Computed values

We ran r2SCAN meta-GGA on Li₃ScIrO₆ [C2] and found that its enthalpy of formation is -2.0 eV/atom. We ran PBE+U on CaLa3Co4O12 [Im-3] and found that its max. atomic moment is 1.80 Bohr magnetons, its μ_0M is 0.35 T, its magnitude of the spin polarization at the Fermi level is 100 % and its ferromagnetic stabilization energy relative to the lowest competing magnetic order is 5 meV per magnetic atom. When La2Sb [I4/mmm] is calculated with r2SCAN meta-GGA, the enthalpy of formation is -1.1 eV/atom. Measurements on it find a formation enthalpy of -293.8 kJ/mol (300 K, direct-reaction isoperibol calorimetry). When FeAlO₃ [R3̄] is calculated with r2SCAN+U, the incompressibility is 233 GPa.